{"compound": "zircon-type LuPO4", "method": "PET-OMAD-S (machine-learned potential)", "remark": "without LO-TO splitting", "highest optical phonon frequency at Γ [cm⁻¹]": 1014, "lab value": "highest zone-centre phonon = 1069 cm⁻¹ (single crystal, polarized micro-Raman at room temperature)"}